Simulation summary

According to DFT (LDA), hexagonal MoSeTe (#186) (-0.8% biaxial strain in the (0001) plane) has an atomic volume of 21.3 Å³ per atom. According to AM05+U, Pb2ZrTiO6 (Pmm2) (+2.4% biaxial strain in the (010) plane) has an atomic volume of 14.1 Å³ per atom. At the AM05 level, tetragonal W4NS (#119) shows an atomic volume of 13.6 Å³ per atom. According to DFT-PBEsol, monoclinic ordered NiGe0.25Si0.75 (#6) has an atomic volume of 12.1 Å³ per atom. According to GFN1-xTB (tight binding), monoclinic SnGe5 (#12) has an atomic volume of 25.5 Å³ per atom. At the GFN1-xTB (tight binding) level, tetragonal GeSi5 (#119) (-1.5% biaxial strain in the (001) plane) shows an atomic volume of 22.0 Å³ per atom. At the DFT-PBE level, L12 scandium trialuminide shows an atomic volume of 17.3 Å³ per atom. According to DFT-PBE, Ruddlesden-Popper Sr3Mo2O7 (I4/mmm) (-1% biaxial strain in the (001) plane) has an atomic volume of 13.6 Å³ per atom. According to DFT (LDA), LaHfPt2 (Amm2) has an atomic volume of 20.6 Å³ per atom. At the DFT-r2SCAN level, YSc2AlN4 (R3m) shows an atomic volume of 11.4 Å³ per atom. At the GFN1-xTB (tight binding) level, zincblende Si0.5Ge0.5 shows an atomic volume of 23.1 Å³ per atom. At the PBE+D3(BJ) level, monoclinic PtZrSe4 (#10) (-1.5% uniaxial strain along [100]) shows an atomic volume of 22.0 Å³ per atom. According to rev-vdW-DF2, MnNiP2S6 (C2) (+1.2% biaxial strain in the (001) plane) has an atomic volume of 19.3 Å³ per atom. At the DFT-PBE level, Mn8Ni6P7 (P-6) shows an atomic volume of 11.9 Å³ per atom. According to DFT-PBE, GaAlBSb3 (P3m1) has an atomic volume of 26.1 Å³ per atom. According to DFT-PBEsol, tetragonal HfAl2SrO6 (#121) has an atomic volume of 10.1 Å³ per atom. At the DFT-PBE level, Ti2CSn MAX phase shows an atomic volume of 15.1 Å³ per atom. Measurements on unstrained Bi (R-3m) find a volume of 35.07 Å³/atom (78 K, diffraction). According to DFT-PBEsol, Bi-IV (Cmce) (+0.8% biaxial strain in the (001) plane) has an atomic volume of 31.2 Å³ per atom. At the PET-OMat-S (machine-learned potential) level, tetragonal SnNbBa2O6 (#123) (+1.6% biaxial strain in the (110) plane) shows an atomic volume of 15.2 Å³ per atom. At the Stillinger-Weber (force field) level, rhombohedral ZnCd5S6 (#146) (-1% biaxial strain in the (0001) plane) shows an atomic volume of 23.6 Å³ per atom. At the PET-OMat-S (machine-learned potential) level, RuCoZr2Si8 (P2/m) (at 2.5 GPa) shows an atomic volume of 16.0 Å³ per atom. According to PET-OMat-S (machine-learned potential), hexagonal CoLi6As2 (#189) has an atomic volume of 14.8 Å³ per atom. In the lab, unstrained Co2SiO4 (Pnma) shows a volume of 10.51 Å³/atom (55 K, diffraction). According to MACE-MPA-0 (machine-learned potential), spinel cobalt orthosilicate (+2% uniaxial strain along [001]) has an atomic volume of 10.1 Å³ per atom. According to MACE-MPA-0 (machine-learned potential), rhombohedral VTaLi2O6 (#148) has an atomic volume of 10.3 Å³ per atom.